Simulation summary

Compound & Space group & Case & Method & Remark & Result & lab value \\
\hline
Ga$_{5}$InP$_{6}$ & Pmm2, #25 & - & DFT-PBEsol & - & heat of formation -0.36 eV per atom & - \\
Cr$_{2}$NbC$_{2}$N & Amm2, #38 & - & DFT-PBEsol & - & heat of formation -0.38 eV per atom & - \\
SnSeS & P2/m & - & DFT (LDA) & - & lowest ω$_{opt}$(Γ) (< 0 if imaginary) 66.88 cm⁻¹ & - \\
Ti4IrRh & P4/mmm & - & DFT-HSE06 & - & DOS within ~0.2 eV of E$_{F}$ 0.313 states/eV per atom; shear modulus (VRH average) 111.5 GPa; aggregate Young's modulus Y (VRH) 280.5 GPa; elastic tensor component C$_{11}$ 368.6 GPa; elastic tensor component C$_{12}$ 109.0 GPa; elastic tensor component C$_{13}$ 129.3 GPa & - \\
Zr$_{3}$Mg & I4/mmm, #139 & +0.75% biaxial strain in the (001) plane & PET-MAD-S 1.6 (machine-learned potential) & - & energy difference ΔE with respect to the unstrained lattice 0.290 meV atom⁻¹; direction-averaged in-plane stress σ$_{ip}$ (positive for tension) 0.250 GPa & - \\
TaZr$_{2}$N$_{3}$ & Immm, #71 & - & DFT-r2SCAN & - & lowest ω$_{opt}$(Γ) (< 0 if imaginary) 64.50 cm⁻¹ & - \\
GaNi$_{2}$Co & P4/mmm, #123 & -2% uniaxial strain along [001] & OFR2 & - & atomic volume 11.1 Å3/atom & - \\
6H-silicon carbide & P6$_{3}$mc, #186 & -0.5% biaxial strain in the (10-10) plane & PBEsol+D3(BJ) & - & energy difference ΔE with respect to the unstrained lattice 0.943 meV atom⁻¹; direction-averaged in-plane stress σ$_{ip}$ (positive for tension) -2.852 GPa & - \\
ordered Ba$_{0.5}$Sr$_{0.5}$Pb$_{2}$Te$_{3}$ & C2/m, #12 & -3.6% uniaxial strain along [010] & DFT-PBEsol & without LO-TO splitting & top zone-centre optical mode 145 cm⁻¹ & - \\
ordered Cs$_{0.25}$Rb$_{0.5}$K$_{0.25}$H & Cmmm, #65 & - & DFT-r2SCAN & - & static k value 7.9 & - \\
Ni$_{5}$Mo & Cmmm, #65 & at 2 GPa & DFT-HSE06 & - & atomic volume 11.1 Å3/atom & - \\
ordered In$_{0.5}$AlGa$_{0.5}$PBi & Amm2, #38 & - & r²SCAN+D4 & doubtful: it includes the strain energy of another functional's geometry & mixing energy relative to InGa$_{3}$P$_{2}$Bi$_{2}$ and InAl$_{3}$P$_{2}$Bi$_{2}$ in the Amm2 structure 1.552 meV atom⁻¹ & - \\
MoB3 & R-3m & - & MACE-MPA-0 (machine-learned potential) & - & atomic volume 9.2 Å3/atom & - \\
ordered Li$_{0.5}$Na$_{0.5}$Al$_{0.5}$Ga$_{0.5}$S$_{2}$ & I$\bar{4}$, #82 & - & DFT-r2SCAN & - & atomic volume 21.5 Å3/atom & - \\
HgBe$_{2}$SSe$_{2}$ & Cmc2$_{1}$, #36 & - & DFT-HSE06 & - & calculated E$_{gap}$ 2.85 eV & - \\
MgZr2In3 & P4/mmm & - & DFT-r2SCAN & - & DOS within ~0.4 eV of E$_{F}$ 0.502 states/eV per atom; frequency of the highest optical mode at Γ in the computed cell 226.7 cm⁻¹ & - \\
ordered Cd$_{0.125}$Zn$_{0.875}$Se$_{0.25}$Te$_{0.75}$ & Pmm2, #25 & +1.6% biaxial strain in the (010) plane & DFT-PBEsol & - & calculated smallest valence-to-conduction band gap at the same k-point 0.766 eV & - \\
Zn$_{3}$Hf & Pm$\bar{3}$m, #221 & on the lattice of NbZn3 & DFT-PBEsol & - & B$_{0}$ 162 GPa & - \\
K2NiF4-type Ba2RuO4 & I4/mmm & - & DFT-r2SCAN & - & DOS within ~0.2 eV of E$_{F}$ 0.575 states/eV per atom & - \\
NiSi$_{2}$ (nickel disilicide) & Fm$\bar{3}$m, #225 & - & WC & - & DOS within ~0.2 eV of E$_{F}$ 0.294 states/eV per atom; mean Fermi velocity ⟨v$_{F}$⟩ 6.608 10⁵ m/s & - \\
IrRu$_{5}$V$_{2}$ & Amm2, #38 & - & r²SCAN+D3(BJ)-ATM & - & DOS within ~0.2 eV of E$_{F}$ 1.294 states/eV per atom & - \\
TaAsS & P21/c & - & DFT-r2SCAN & - & atomic volume 18.8 Å3/atom & - \\
beta-beryllium oxide & - & - & PET-MAD-S 1.6 (machine-learned potential) & - & atomic volume 7.1 Å3/atom & volume 6.97 Å³/atom (diffraction) \\
Ru$_{3}$MnV$_{2}$ & P4/mmm, #123 & - & PBEsol+SOC & not the ground state & magnetic moment per atom 0.72 μB per atom & - \\
cubic lithium bismuthide & - & - & DFT-PBEsol & - & atomic volume 18.3 Å3/atom & - \\
Ti$_{2}$ZrMg$_{3}$N$_{6}$ & C2/m, #12 & - & DFT-PBEsol & doubtful & conduction-band effective mass 0.39 m_0 & - \\
ordered PbS$_{0.4}$Se$_{0.2}$Te$_{0.4}$ & C2/m, #12 & - & DFT-r2SCAN & - & lattice constant a 14.63 Å; b-axis lattice constant 4.409 Å; c-axis lattice parameter 10.80 Å; crystallographic density D$_{x}$ 7.856 g/cc; mean nearest-neighbor separation 3.055 Å; lattice angle β of the conventional cell 119.5 deg & - \\
ordered Cd$_{0.5}$Zn$_{0.5}$S & Pmn2$_{1}$, #31 & on the lattice of HgZnS2 & DFT (LDA) & - & calculated E$_{gap}$ 1.30 eV & - \\
AgLi$_{3}$Sr$_{4}$As$_{4}$ & Imm2, #44 & - & DFT-r2SCAN & - & mean clamped-ion dielectric constant 8.335; long-wavelength index of refraction (isotropic average) 2.887 & - \\
ScTi2InC & P4/mmm & - & DFT-HSE06 & - & DOS within ~0.2 eV of E$_{F}$ 0.462 states/eV per atom; shear modulus (VRH average) 107.6 GPa; aggregate Young's modulus Y (VRH) 257.7 GPa; elastic tensor component C$_{11}$ 310.9 GPa; elastic tensor component C$_{12}$ 81.77 GPa; elastic tensor component C$_{13}$ 50.12 GPa & - \\
BaMg2Cu2 & I4/mmm & +1.5% uniaxial strain along [001], other dimensions held & DFT (LDA) & - & DOS within ~0.2 eV of E$_{F}$ 0.559 states/eV per atom; energy difference ΔE with respect to the unstrained lattice 0.916 meV atom⁻¹; uniaxial stress (+ tensile, − compressive) 0.960 GPa & - \\
CaO (calcium oxide) & - & -2% biaxial strain in the (110) plane & PBEsol0 & - & calculated E$_{gap}$ 5.86 eV & unstrained CaO (NaCl type, Fm-3m): band gap 7.0 eV (approximate value) \\